DFT results

Au₂Sr₃ (space group R3̄) (+2.25% shear strain between [0001] and [11-20]) was studied in PBE, where its computed bandgap energy equals 0.00 eV.
Within PET-OMat-S (machine-learned potential), LiCoO2 (space group P4/mmm) is found to have a volume of 8.5 Å3/atom. Measurements on LiCoO2 (R-3m) find a volume of 8.06 Å³/atom (diffraction).